First-principles data

Compound & Symmetry & System & Method & Remark & Result & measured \\
\hline
In2Al2PAs3 & Cmmm, orthorhombic & at 2 GPa & PBEsol & - & D(E) averaged from about 0.2 eV below to about 0.2 eV above E_F 0.457 states/eV per atom & - \\
BaAgPb6 & P4/mmm, tetragonal & on the lattice of BaAgIn6 & PBEsol & doubtful & D(E) averaged from about 0.2 eV below to about 0.2 eV above E_F 0.368 states/eV per atom & - \\
VRh3 & P63/mmc, hexagonal & - & r2SCAN & - & D(E) averaged from about 0.2 eV below to about 0.2 eV above E_F 0.595 states/eV per atom & - \\
Mn4PAs3 & Pm, monoclinic & +3.6% uniaxial strain along [001] & PBEsol & - & D(E) averaged from about 0.2 eV below to about 0.2 eV above E_F 0.551 states/eV per atom; spin polarization around the Fermi energy -53.39 %; largest atomic spin magnetic moment 1.643 μ_B; strain energy per atom 10.96 meV per atom; uniaxial stress σ (positive in tension) 7.400 GPa & - \\
anti-CdI2-type Ti2O & - & - & PBEsol & - & D(E) averaged from about 0.2 eV below to about 0.2 eV above E_F 0.363 states/eV per atom; mean carrier speed at the Fermi energy 3.699 10⁵ m/s & - \\
Sr2Pt4AgAs3 & P-4m2, tetragonal & on the lattice of Sr2Pt4AgSb3 & PBEsol & doubtful & D(E) averaged from about 0.2 eV below to about 0.2 eV above E_F 0.555 states/eV per atom & - \\
Sn2ZrS3Te3 & P3m1 & - & SCAN & - & D(E) averaged from about 0.2 eV below to about 0.2 eV above E_F 0.224 states/eV per atom & - \\
SmAgPb & P63mc, hexagonal & +1.5% shear strain between [1-100] and [0001] & PBEsol & doubtful & D(E) averaged from about 0.2 eV below to about 0.2 eV above E_F 3.399 states/eV per atom & - \\
Mn5Pt3 & P4/mmm & - & PBEsol & doubtful & D(E) averaged from about 0.2 eV below to about 0.2 eV above E_F 0.969 states/eV per atom; spin polarization around the Fermi energy -22.53 %; largest atomic spin magnetic moment 3.149 μ_B & - \\
TlFeSe2 & C2/m, monoclinic & -2% uniaxial strain along [010] & optB86b-vdW & not the ground state; doubtful & D(E) averaged from about 0.2 eV below to about 0.2 eV above E_F 0.691 states/eV per atom & - \\
CuBeSe2 & I-42d & - & PBEsol & - & D(E) averaged from about 0.2 eV below to about 0.2 eV above E_F 0.664 states/eV per atom & - \\
NbO & P4/nmm & - & HSE06 & - & D(E) averaged from about 0.2 eV below to about 0.2 eV above E_F 0.522 states/eV per atom; mean carrier speed at the Fermi energy 4.898 10⁵ m/s & - \\
Li3Cu7 & C2/m, monoclinic & on the lattice of Au3Cu7 & vdW-DF & - & D(E) averaged from about 0.2 eV below to about 0.2 eV above E_F 0.316 states/eV per atom & - \\
Na2NiS2 & Ibam, orthorhombic & - & optB88-vdW & not the ground state & D(E) averaged from about 0.2 eV below to about 0.2 eV above E_F 0.679 states/eV per atom; spin polarization around the Fermi energy 20.02 %; largest atomic spin magnetic moment 0.751 μ_B & - \\
MoNi4 & I4/m, tetragonal & - & LDA+SOC & - & D(E) averaged from about 0.2 eV below to about 0.2 eV above E_F 1.023 states/eV per atom & - \\
Ni2GeSi & P21 & - & r2SCAN & - & D(E) averaged from about 0.2 eV below to about 0.2 eV above E_F 0.351 states/eV per atom & - \\
rock-salt InP & - & -0.5% biaxial strain in the (001) plane & r2SCAN-L & - & D(E) averaged from about 0.2 eV below to about 0.2 eV above E_F 0.538 states/eV per atom; mean carrier speed at the Fermi energy 6.524 10⁵ m/s; strain energy per atom 0.548 meV per atom; half-trace of the in-plane stress tensor (compression negative) -0.859 GPa & - \\
Ta7Mo & I4/mmm & +0.5% biaxial strain in the (001) plane & r2SCAN & - & D(E) averaged from about 0.2 eV below to about 0.2 eV above E_F 1.145 states/eV per atom; strain energy per atom 0.526 meV per atom; half-trace of the in-plane stress tensor (compression negative) 1.081 GPa & - \\
UAsTe & I4/mmm, tetragonal & - & LDA (VWN) & - & D(E) averaged from about 0.2 eV below to about 0.2 eV above E_F 2.509 states/eV per atom; spin polarization around the Fermi energy 82.04 %; largest atomic spin magnetic moment 1.776 μ_B & ordered moment = 1.59 μB (for U, at liquid helium temperature, by neutron diffraction) \\
Sc4SnSbTe2 & P2/m & - & PBEsol & - & D(E) averaged from about 0.2 eV below to about 0.2 eV above E_F 0.344 states/eV per atom & - \\
ZnInF6 & R-3, rhombohedral & -1.2% uniaxial strain along [0001] & r2SCAN & - & D(E) averaged from about 0.2 eV below to about 0.2 eV above E_F 0.944 states/eV per atom; strain energy per atom 0.126 meV per atom; uniaxial stress σ (positive in tension) -0.510 GPa & - \\
MoIr7 & P-6m2, hexagonal & - & v2-sregTM & - & D(E) averaged from about 0.2 eV below to about 0.2 eV above E_F 0.966 states/eV per atom & - \\
TiPdSi & P63mc & - & TPSS & - & D(E) averaged from about 0.2 eV below to about 0.2 eV above E_F 0.378 states/eV per atom & - \\
TiMoRuIr5 & Pmm2 & - & r2SCAN & - & D(E) averaged from about 0.2 eV below to about 0.2 eV above E_F 0.498 states/eV per atom & - \\
Ag7Cu2 & I4/mmm, tetragonal & - & LDA & - & D(E) averaged from about 0.2 eV below to about 0.2 eV above E_F 0.266 states/eV per atom & - \\
Heusler TiCu2Al & - & - & HSE06 & - & D(E) averaged from about 0.2 eV below to about 0.2 eV above E_F 0.325 states/eV per atom; mean carrier speed at the Fermi energy 6.672 10⁵ m/s & - \\
HfZr3Sb2P2 & P3m1, trigonal & - & PBEsol & - & D(E) averaged from about 0.2 eV below to about 0.2 eV above E_F 0.234 states/eV per atom; polycrystalline shear modulus in the Voigt-Reuss-Hill approximation 72.80 GPa; E_VRH 183.2 GPa; second-order elastic constant C11 186.7 GPa; second-order elastic constant C12 82.96 GPa; second-order elastic constant C13 98.71 GPa & - \\
MnPd2Zn & Fm-3m, cubic & - & TM & - & D(E) averaged from about 0.2 eV below to about 0.2 eV above E_F 0.552 states/eV per atom; mean carrier speed at the Fermi energy 5.197 10⁵ m/s; spin polarization around the Fermi energy -37.29 %; largest atomic spin magnetic moment 3.887 μ_B & - \\
L12 FePd3 & - & at 5 GPa & r2SCAN-L & - & D(E) averaged from about 0.2 eV below to about 0.2 eV above E_F 0.776 states/eV per atom; spin polarization around the Fermi energy -54.89 %; largest atomic spin magnetic moment 3.303 μ_B & FePd3 (Pm-3m) at ambient pressure: ordered moment = 2.86 μB (for Fe, ordered alloy, neutron diffraction) \\
Hf2FeIr3 & Cmmm, orthorhombic & -0.75% uniaxial strain along [001] & HSE06 & - & D(E) averaged from about 0.2 eV below to about 0.2 eV above E_F 0.308 states/eV per atom; spin polarization around the Fermi energy -32.42 %; largest atomic spin magnetic moment 3.200 μ_B & - \\
VCo3 & Pm-3m & - & MS2 & - & D(E) averaged from about 0.2 eV below to about 0.2 eV above E_F 0.524 states/eV per atom; mean carrier speed at the Fermi energy 3.223 10⁵ m/s & - \\
Cr4Zn2CS & P-3m1 & - & r2SCAN & not the ground state; doubtful: it relaxed to a cell whose proportions differ from the given one's by over 8% & D(E) averaged from about 0.2 eV below to about 0.2 eV above E_F 0.551 states/eV per atom; spin polarization around the Fermi energy 17.32 %; polycrystalline shear modulus in the Voigt-Reuss-Hill approximation 65.21 GPa; E_VRH 158.0 GPa; second-order elastic constant C11 179.1 GPa; second-order elastic constant C12 55.10 GPa & - \\